Q: What does PBEsol give for LiAgIn2Se4 (space group No. 82)?
A: The elastic modulus C13 is 36.35 GPa, the elastic modulus C33 is 53.40 GPa, the elastic modulus C44 is 19.70 GPa, the Poisson's ratio from the Hill-averaged bulk and shear moduli is 0.351, the polycrystalline P-wave velocity is 3.392 km s⁻¹ and the isotropic aggregate VS is 1.625 km s⁻¹.

Task: estimate the PBEsol result for GdNbO4 (space group I41/a) (+1.2% biaxial strain in the (001) plane).
Answer: calculated band-gap energy 3.4 eV
When GdNbO4 (C2/c) is measured, the optical gap is 4.93 eV (from a fit that allows for excitons, at an unstated temperature, by diffuse reflectance, on a powder).